Calculated properties

orthorhombic CaTlBr3 (Pnma) / HSEsol / calculated least direct gap 4.72 eV / calculated band gap with spin-orbit coupling 4.35 eV / density 4.94 g/cm³ / energy above competing phases 10 meV/atom
monoclinic VCrCuO5 (C2/c) / DFT (r2SCAN) / volume 11.4 Å³ per atom
monoclinic MoKCl3 (C2/m) / r2SCAN+U+rVV10 / formation energy -1.48 eV per atom
trigonal NbGaBa2O6 (P-3m1) / r2SCANh / net magnetic moment 0.00 μB per atom
monoclinic Bi2Ba2O2S3 (C2/m) / r2SCAN+rVV10 / calculated band gap 1.88 eV
orthorhombic RhUC2 (Pmmn), spin-unpolarized / DFT (r2SCAN) / formation energy -0.11 eV per atom
trigonal VMgCs2Cl6 (P-3m1) / r2SCAN+rVV10 / calculated band gap 2.76 eV
monoclinic PtHg2I6 (P21/c) / hybrid DFT (HSE06) / calculated band gap 1.54 eV
orthorhombic In3NaAs2Te2 (Pmc21) / r2SCAN+rVV10 / calculated band gap 0.44 eV
Ca2CoRuO5 (Cc) / r2SCAN+U / volume 12.7 Å³ per atom
triclinic Nb2Ba6O11 (P1) / DFT (PBE) / calculated band gap 3.08 eV
tetragonal Cu2MgY2 (P4/mbm) / DFT (PBE) / volume 21.8 Å³ per atom [experimental value: volume = 21.76 Å³/atom (diffraction)]
tetragonal Fe3MnAs2 (P4mm) / DFT (r2SCAN) / energy above competing phases 30 meV/atom / states at Fermi level 0.48 per eV per atom
rhombohedral LiNO3 (R-3c) / r2SCANh / net magnetic moment 0.00 μB per atom
rhombohedral Fe4AgKO8 (R3m) / r2SCAN+U / volume 13.6 Å³ per atom
tetragonal FeCu3Ba4O8 (P42/mmc) / DFT (r2SCAN) / volume 15.4 Å³ per atom